Computed values

the Mn-Rh-Au compound Mn4RhAu3 (I4/mmm) was studied in DFT-PBEsol (remark: not the ground state), where its density equals 12.59 g/cm3, its average nearest-neighbor distance ⟨d_NN⟩ equals 2.718 Å, its cell parameter a equals 5.833 Å, its c-axis length equals 7.085 Å and its average Mn-site bond length (12 nearest neighbors) equals 2.784 Å.
MnAgZnIn (P4mm) (-0.75% uniaxial strain along [110]) was studied in AM05, where its DOS within ~0.2 eV of E_F equals 0.515 states/eV per atom, its Fermi velocity averaged over the Fermi surface equals 4.170 10⁵ m/s, its maximum atom-resolved spin moment equals 3.004 Bohr magnetons, its energy relative to the unstrained structure equals 0.234 meV per atom and its uniaxial tensile stress (negative in compression) equals -0.549 GPa.
Within hybrid DFT (HSE06), MgPd3Co2 (P-3m1) (remark: doubtful: the cell is unstable against strain in DFT) is found to have a Voigt–Reuss–Hill shear modulus of 59.39 GPa, an E_VRH of 155.3 GPa, a C11 of 233.1 GPa, a C12 of 95.32 GPa, a C13 of 74.20 GPa and a C33 of 254.6 GPa.
Within SevenNet-0 (machine-learned potential), Zn5S4Se (Cm) is found to have a Voigt–Reuss–Hill shear modulus of 28.93 GPa, an E_VRH of 76.05 GPa, a Hill-averaged Poisson ratio of 0.314, a polycrystalline longitudinal sound velocity of 5.013 km s⁻¹, a polycrystalline transverse sound velocity of 2.610 km s⁻¹ and a θ_D from elastic constants of 315.8 K.
Within PBEsol+DMFT, the Li-Hf-Rh-Sn compound LiHfRhSn (F-43m) is found to have a calculated E_g of 1.29 eV.
YInGe2O7 (C2) was studied in DFT (r2SCAN), where its volume equals 13.4 Å³ per atom.
Within DFT (LDA), Ru2CuAl (Pmmm) is found to have a formation energy from the elements of -0.04 eV/atom.
Within PBEsol+DMFT, marcasite ferrous disulfide (Pnnm) (at 4 GPa) is found to have a largest persistent d-electron local moment in the paramagnet of 0.000 Bohr magnetons and a highest instantaneous on-site magnetic moment of the d electrons of 1.411 Bohr magnetons.
10H-carborundum (P3m1) (at 12 GPa) was studied in DFT (r2SCAN) (remark: without LO-TO splitting), where its maximum zone-center phonon frequency (no LO-TO splitting) equals 1016 cm^-1. In experiments on SiC (3-layer polytype, F-43m) at ambient pressure, the highest zone-centre phonon is 795 cm⁻¹ (Raman).
rock-salt chromium monocarbide was studied in hybrid DFT (HSE06) (remark: without LO-TO splitting), where its maximum zone-center phonon frequency (no LO-TO splitting) equals 400 cm^-1.
the tin cadmium oxide Sn3CdO4 (Amm2) was studied in DFT (LDA), where its volume equals 16.4 Å³ per atom.
CIN (R3m) (at 1 GPa) was studied in vdW-DF2, where its frequency of the lowest Γ-point optical mode (negative values denote imaginary frequencies) equals 143.2 cm^-1.
the molybdenum tin sulfide Mo2SnS6 (P-3m1) (lattice parameters set to Hf2SnS6 values) was studied in PBEsol+SOC, where its DOS within ~0.2 eV of E_F equals 0.601 states/eV per atom and its maximum atom-resolved spin moment equals 0.000 Bohr magnetons.
the potassium mercury oxide K6Hg3O (C2/m) was studied in SevenNet-l3i5 (machine-learned potential), where its Voigt–Reuss–Hill shear modulus equals 4.28 GPa, its E_VRH equals 11.31 GPa, its Hill-averaged Poisson ratio equals 0.322, its polycrystalline longitudinal sound velocity equals 2.139 km s⁻¹, its polycrystalline transverse sound velocity equals 1.097 km s⁻¹ and its θ_D from elastic constants equals 107.2 K.
HgPO2I (P2_1/m) was studied in r2SCAN+D3(BJ), where its average electron effective mass equals 0.86 m0.
Within MACE-MPA-0 (machine-learned potential), the silver copper chloride Ag3CuCl4 (I-42m) is found to have a formation energy from the elements of -0.54 eV/atom.
the silver cobalt selenide AgCoSe2 (I-42d) was studied in DFT (r2SCAN), where its magnetic moment equals 0.00 Bohr magnetons per atom.
the magnesium mercury sulfide Mg3HgS4 (P-43m) (at 2 GPa) was studied in r2SCAN+D4, where its volume equals 22.4 Å³ per atom.
LiLa2CuO2S2 (P-4m2) was studied in DFT (r2SCAN), where its formation energy from the elements equals -2.52 eV/atom.
the Y-Au-Sn compound YAuSn (P6_3mc) was studied in optB86b-vdW, where its volume equals 23.2 Å³ per atom. When YAuSn (P63mc) is measured, the volume is 22.87 Å³/atom (diffraction).
Within DFT-PBEsol, B2NAs (P-4m2) (at 5 GPa) is found to have a volume of 9.2 Å³ per atom.
Within DFT (r2SCAN), the Mg-Hf-Ni compound MgHfNi2 (Fm-3m) is found to have a formation energy from the elements of -0.32 eV/atom.
MgIn2SnN4 (I-42m) was studied in r2SCAN+D3(BJ)-ATM, where its calculated E_g equals 0.69 eV.
Within DFT (LDA), the barium lanthanum tin oxide BaLaSn2O6 (Fm-3m) is found to have a formation energy from the elements of -2.50 eV/atom.